Computed values

We ran r2SCAN on Al2GeTe [I-42d] and found that its phonon thermal conductivity along the c axis at 300 K from r2SCAN Boltzmann transport calculations is 21.46 W m⁻¹ K⁻¹.

We ran r2SCANh on mullite-type Bi2Ga4O9 and found that its volume is 12.9 A^3/atom. As measured, it has a volume of 11.52 Å³/atom (293 K, diffraction).

When Ca2Hf3O8 [C2/m] is calculated with r2SCAN0, of the electrons alone, at long wavelengths, the birefringence Δn is 0.159 and the optical refractive index is 1.815.

When wurtz-stannite Ag2CdGeS4 (temperature: 300) is calculated with Boltzmann equation in r2SCAN, the Tr(κ_L)/3 at 300 K from DFT (r2SCAN) and the Boltzmann transport equation is 0.76 W m⁻¹ K⁻¹, the lowest directional κ_L at 300 K (r2SCAN, phonon BTE) is 0.62 W m⁻¹ K⁻¹, the ratio of largest to smallest principal lattice thermal conductivity at 300 K from the phonon Boltzmann equation at the r²SCAN level is 1.44, the r2SCAN BTE mode-averaged phonon linewidth normalized by frequency at 300 K is 4.49 % and the ratio of coherence conductivity κ_c to total lattice thermal conductivity κ_L at 300 K (BTE with the r2SCAN functional) is 16.93 %.

We ran B3LYP, of the electrons alone, at long wavelengths on MgBeSn2As4 [I-4] and found that its birefringence Δn is 0.011 and its optical refractive index is 3.279.

When Ca5Au2N4 [P4/ncc] is calculated with HSE06, the computed bandgap is 1.13 eV.

We ran Boltzmann equation in the hybrid HSE06 on Ba2Cu2ThS5 [C2/m] and found that its coherence (tunnelling) conductivity normalised to total κ_L at 300 K (HSE06 + BTE) is 9.62 %, its κ_ph anisotropy ratio (max/min, 300 K, HSE06-BTE) is 1.68, its min. principal κ_L (300 K, BTE, HSE06) is 1.21 W m⁻¹ K⁻¹, its avg. phonon linewidth/frequency (300 K, BTE, HSE06) is 4.36 %, its average lattice thermal conductivity at 300 K from the Boltzmann transport equation (HSE06) is 1.53 W m⁻¹ K⁻¹ and its average lattice thermal conductivity at 300 K for a grain size of 50 nm (HSE06) is 1.1 W m⁻¹ K⁻¹.

We ran HSE06 on CuAu-I InAlAs2 and found that its a-axis lattice thermal conductivity at 300 K (BTE, HSE06) is 28.59 W m⁻¹ K⁻¹, its b-axis lattice thermal conductivity at 300 K (HSE06, phonon BTE) is 28.59 W m⁻¹ K⁻¹, its phonon thermal conductivity along c at 300 K from Boltzmann transport calculations with the HSE06 hybrid functional is 21.27 W m⁻¹ K⁻¹, its Λ_50 at 300 K (phonon BTE, HSE06) is 220.5 nm, its orientation-averaged phonon thermal conductivity at 300 K excluding phonon-isotope scattering (BTE with the HSE06 hybrid functional) is 26.22 W m⁻¹ K⁻¹ and its four-phonon scattering fraction for heat-carrying phonons at 300 K (BTE, HSE06) is 13.0 %.